Task: estimate the rSCAN result for Y<sub>2</sub>Se<sub>2</sub>Te (space group Immm, orthorhombic).
Answer: theoretical smallest direct gap 2.136 eV

Q: What does DFT-HSE06 give for CsCdCl<sub>3</sub> (space group P6<sub>3</sub>/mmc, hexagonal)?
A: The theoretical smallest direct gap is 5.098 eV.
In the lab, CsCdCl3 (hexagonal perovskite, P63/mmc) shows an optical gap of 5.13 eV (nanostructure, diffuse reflectance UV-vis).

Task: estimate the DFT (LDA) result for OsHCl<sub>6</sub> (space group C2/m, monoclinic) (P = 2 GPa).
Answer: net magnetic moment 0.00 μB/atom

Task: estimate the DFT-PBEsol result for Rb2CaCd2O4 (space group C2/m).
Answer: static dielectric constant 10.3

Q: What does DFT (LDA) give for TaGeAs (space group P3<sub>2</sub>12, trigonal)?
A: The volume is 15.9 Å³/atom.

Task: estimate the DFT-r2SCAN result for WMoGa (space group I4mm).
Answer: formation energy 0.03 eV/atom

Q: What does HSE12s give for Cu3Au-type Pt<sub>3</sub>Sn?
A: The density of states within about 0.4 eV of the Fermi level is 0.246 states/eV per atom.

Q: What does DFT-PBEsol give for Ag<sub>2</sub>ZnGeTe<sub>4</sub> (space group I-4, tetragonal) (shear strain of +3.6% between the [100] and [001] directions)?
A: The lowest optical phonon at the zone centre (negative if imaginary) is 28.18 cm⁻¹.

Q: What does DFT-PBEsol give for SrSbAs (space group P3m1) (remark: doubtful)?
A: The mean Fermi velocity is 6.194 10⁵ m/s, the Drude plasma energy (along c) is 0.999 eV and the resistivity times mean free path, ρλ (along c) is 275.9 10⁻¹⁶ Ω m².

Q: What does r²SCAN+D3(BJ) give for BaIn<sub>2</sub>O<sub>4</sub> (space group P6<sub>3</sub>22, hexagonal) (remark: doubtful: it includes the strain energy of another functional's geometry)?
A: The formation energy is -1.98 eV/atom.

Q: What does PET-OMat-S (machine-learned potential) give for BaMgPH (space group P3m1)?
A: The elastic constant C44 is 33.61 GPa, the Poisson's ratio (Hill average) is 0.226, the longitudinal speed of sound in a polycrystal is 4.442 km/s, the transverse speed of sound in a polycrystal is 2.644 km/s and the elastic Debye temperature is 313.2 K.

Q: What does DFT (LDA) give for InGaPSb (space group Pmm2, orthorhombic)?
A: The formation energy is -0.15 eV/atom.

Task: estimate the DFT-HSE06 result for La3Y3In3Mg2Al (space group Imm2).
Answer: volume 28.2 Å³/atom

Q: What does DFT-r2SCAN give for SrZn<sub>5</sub> (space group P6/mmm, hexagonal)?
A: The density of states within about 0.2 eV of the Fermi level is 0.352 states/eV per atom.

Q: What does DFT-r2SCAN give for Ta<sub>6</sub>O (space group C2/m, monoclinic) (+2.4% (001) biaxial strain)?
A: The density of states within about 0.2 eV of the Fermi level is 0.481 states/eV per atom, the energy relative to the unstrained cell is 18.18 meV/atom and the mean in-plane stress, positive in tension is 7.319 GPa.

Q: What does DFT-r2SCAN give for Ti2PtAl5 (space group Cmmm)?
A: The lattice constant a is 7.673 Å, the lattice constant b is 8.020 Å, the lattice constant c is 3.948 Å, the density is 5.820 g/cm³ and the mean distance to the nearest neighbour is 2.691 Å.

Task: estimate the r²SCAN+D3(BJ) result for Cd<sub>3</sub>Ga<sub>3</sub>Te<sub>2</sub>SeI<sub>3</sub> (space group P31m, trigonal) (remark: without LO-TO splitting).
Answer: highest zone-center phonon frequency 255 cm-1

Task: estimate the PET-OMAD-S (machine-learned potential) result for SrCaAg<sub>2</sub>P<sub>2</sub> (space group P-3m1, trigonal) (remark: without LO-TO splitting).
Answer: highest zone-center phonon frequency 264 cm-1

Task: estimate the PBE0 result for In<sub>2</sub>Ga<sub>3</sub>As<sub>4</sub>Sb (space group R3m, rhombohedral).
Answer: theoretical band gap 0.50 eV

Task: estimate the DFT (LDA) result for Tl<sub>2</sub>SBr<sub>2</sub>Cl<sub>4</sub> (space group I4/mmm, tetragonal) (remark: doubtful).
Answer: hole mass (harmonic mean over directions) 0.836 m_e

Q: What does DFT (LDA) give for ordered PbSe<sub>0.5</sub>Te<sub>0.5</sub> (space group Pmm2, orthorhombic) (+0.8% uniaxial deformation along [010])?
A: The energy relative to the unstrained cell is 0.768 meV/atom and the uniaxial stress, positive in tension is 1.020 GPa.

Q: What does MACE-MPA-0 (machine-learned potential) give for W<sub>4</sub>Mo<sub>3</sub> (space group R-3m, rhombohedral)?
A: The elastic constant C44 is 153.1 GPa, the Poisson's ratio (Hill average) is 0.322, the longitudinal speed of sound in a polycrystal is 5.883 km/s, the transverse speed of sound in a polycrystal is 3.015 km/s and the elastic Debye temperature is 400.1 K.

Q: What does DFT (LDA) give for Pt<sub>2</sub>AuCu (space group P4mm, tetragonal)?
A: The formation energy is -0.05 eV/atom.

Q: What does BEEF-vdW give for SrCaAuSb (space group F-43m)?
A: The bulk modulus is 37 GPa.

Q: What does HSE06+D3 give for gamma-InSe (space group R3m) (-3% uniaxial strain along [1-100])?
A: The volume is 29.7 Å³/atom.

Task: estimate the DFT-r2SCAN result for Sr<sub>2</sub>AlO<sub>3</sub>H (space group I4mm, tetragonal).
Answer: lattice constant a 3.755 Å, lattice constant c 12.84 Å, density 4.611 g/cm³, mean distance to the nearest neighbour 2.128 Å, shortest distance from H to its first shell of neighbours 2.378 Å and longest distance from H to its first shell of neighbours 2.817 Å

Task: estimate the DFT-PBEsol result for BeZn3S2Se2 (space group R3m).
Answer: theoretical smallest direct gap 1.767 eV

Task: estimate the r²SCAN+SOC result for CuAuZnPbSe<sub>4</sub> (space group I-4, tetragonal).
Answer: density of states within about 0.2 eV of the Fermi level 0.343 states/eV per atom

Q: What does DFT-r2SCAN give for Cd4MgS4Se (space group R3m) (+1.6% biaxial strain in the (11-20) plane)?
A: The theoretical band gap is 1.20 eV.

Task: estimate the r²SCAN+rVV10 result for Sr<sub>2</sub>CoZnO<sub>2</sub>Se<sub>2</sub> (space group P3m1, trigonal) (-1.5% uniaxial deformation along [11-20]) (remark: not the ground state).
Answer: volume 20.0 Å³/atom

Task: estimate the MACE-MPA-0 (machine-learned potential) result for Cu2MgSiSeSTe2 (space group Cm).
Answer: volume 24.4 Å³/atom

Task: estimate the LAK result for Na<sub>3</sub>SbS<sub>4</sub> (space group P-43m, cubic) (remark: doubtful: it includes the strain energy of another functional's geometry).
Answer: formation energy -0.96 eV/atom